DFT (PBEsol) run on SnCd6O8 (No. 225) finished: bulk modulus = 127 GPa
DFT (r2SCAN) run on InVTiC (No. 186) finished: basal-plane ρe-ph at 300 K = 43.77 μΩ-cm, c-axis electron-phonon resistivity at 300 K = 50.31 μΩ-cm, dimensionless electron–phonon coupling λel-ph = 0.550, electronic mean free path ℓ at 300 K = 8.532 nm
DFT (PBEsol) run on Cu8Mn (No. 139) (remark: not the ground state) finished: net magnetic moment μ = 0.44 μB/atom
HSE12 run on VTi3C2P2 (No. 156) finished: near-Fermi-level density of states (DOS, window half-width ≈ 0.2 eV) = 0.277 states/eV per atom
DFT (r2SCAN) run on In6CdZn2Y3 (No. 12), -1% [010] uniaxial strain finished: lowest optical-branch frequency at the BZ center (negative for an imaginary mode) = 44.04 1/cm
DFT (r2SCAN) run on Nb4InC2P (P-6m2) finished: near-Fermi-level density of states (DOS, window half-width ≈ 0.2 eV) = 0.420 states/eV per atom
PET-OMat-S (machine-learned potential) run on B8 BeTe finished: V/N = 19.6 Å3/atom
DFT (r2SCAN) run on Ti4CN3 (Pmmm) finished: near-Fermi-level density of states (DOS, window half-width ≈ 0.2 eV) = 0.388 states/eV per atom
r2SCAN+SOC run on ZrScInAl (I4/mmm) finished: near-Fermi-level density of states (DOS, window half-width ≈ 0.2 eV) = 0.759 states/eV per atom
HISS run on TiRh2Al3 (P4/mmm) finished: bulk modulus = 176 GPa
HSE03 run on InAuNiPd (No. 47) finished: Debye temperature from elastic wave velocities = 289.4 K
DFT-LDA run on WMg2O5 (No. 63) (remark: doubtful: it includes the strain energy of another functional's geometry) finished: enthalpy of formation = -2.79 eV atom⁻¹
SG4 run on Lu2Cl3I3 (P-6) finished: relative permittivity εr (electronic contribution, averaged over directions) = 4.434, polarization-averaged long-wavelength refractive index = 2.106
DFT (r2SCAN) run on Mo3B4 (No. 71) finished: lowest optical-branch frequency at the BZ center (negative for an imaginary mode) = 86.73 1/cm
DFT (PBEsol) run on TiGe (No. 71) finished: near-Fermi-level density of states (DOS, window half-width ≈ 0.2 eV) = 0.690 states/eV per atom
DFT (r2SCAN) run on SrO3 (No. 41) finished: effective mass of electrons = 1.22 m_0
hybrid DFT (HSE06) run on Cu2CdGeTeSSe2 (Cm) finished: theoretical bandgap = 1.01 eV
PBE0 run on KHBrI (Pm) finished: theoretical smallest direct gap = 5.585 eV
DFT (r2SCAN) run on AlZn2MgCa (No. 119), (001) in-plane biaxial strain of +1.5% (remark: without LO-TO splitting) finished: highest optical phonon frequency at Γ = 262 1/cm
DFT (PBEsol) run on Ag3In (P-6m2), on the lattice of Ag3Al finished: near-Fermi-level density of states (DOS, window half-width ≈ 0.2 eV) = 0.210 states/eV per atom, average band velocity magnitude at EF = 11.60 10⁵ m/s
hybrid DFT (HSE06) run on AlAgS2 (No. 166), -1.2% [1-100] uniaxial strain finished: unit-cell edge length a = 3.510 Å, unit-cell parameter c = 21.85 Å, crystallographic density Dx = 4.219 g/cm3, average nearest-neighbor distance = 2.370 Å, shortest S–X distance (X in the first shell) = 2.364 Å, maximum distance from S to its first-shell neighbors = 2.409 Å [experimental value: unstrained AlAgS2 (chalcopyrite, I-42d): density = 3.94 g/cm³]
DFT (PBEsol) run on Al5GaP5As (No. 8), under an applied pressure of 2 GPa (remark: without LO-TO splitting) finished: highest optical phonon frequency at Γ = 451 1/cm
r2SCAN+D3(BJ) run on Ta2HfS5Se (No. 156) finished: lowest optical-branch frequency at the BZ center (negative for an imaginary mode) = 21.31 1/cm
DFT (r2SCAN) run on Zn4Se3Te (Cm) finished: static k value = 9.7
DFT (PBEsol) run on GaCdInF6 (No. 149), (0001) in-plane biaxial strain of +2.4% (remark: without LO-TO splitting) finished: highest optical phonon frequency at Γ = 475 1/cm
hybrid DFT (HSE06) run on Ga2Al2As3Sb (C2), -2% biaxial strain in the (001) plane finished: V/N = 23.8 Å3/atom
hybrid DFT (HSE06) run on GaAs (P42/mnm), +2.4% biaxial strain in the (001) plane finished: V/N = 25.1 Å3/atom [experimental value: unstrained GaAs (F-43m): volume = 22.59 Å³/atom (diffraction)]
vdW-DF-cx run on MoSeTe (R3m) finished: V/N = 22.2 Å3/atom
r2SCAN50 run on AlSiCN (No. 156), (0001) biaxial strain, ε∥ = +2.4%, ε⊥ = 0 finished: theoretical smallest direct gap = 7.766 eV
DFT (r2SCAN) run on ordered Mg0.25Cd0.5Zn0.25Se (No. 160) finished: lowest optical-branch frequency at the BZ center (negative for an imaginary mode) = 29.39 1/cm
DFT (r2SCAN) run on SnNiCo3Y (No. 10) finished: net magnetic moment μ = 0.91 μB/atom
SevenNet-l3i5 (machine-learned potential) run on AlHg2KS4 (No. 23), under an applied pressure of 1.5 GPa finished: V/N = 25.6 Å3/atom